First-principles data

LiScGeO4 (P4122, no. 91); G0W0 with spin-orbit coupling; computed band gap: 5.96 eV
Cu2SiSe3 (Cc, no. 9); the study of doping limits (r2SCAN, against HSE06's band edges); p-type pinning level E_pin − E_VBM: -0.57 eV; n-type doping limit below the conduction band minimum: 0.72 eV
AlB2-type TiB2 (P6/mmm); r2SCAN; mean atomic volume: 8.5 Å3/atom; vs measured: volume 8.55 Å³/atom (diffraction)
Ag2MgSiSe3S (Cm, no. 8); r2SCAN+rVV10; mean atomic volume: 23.9 Å3/atom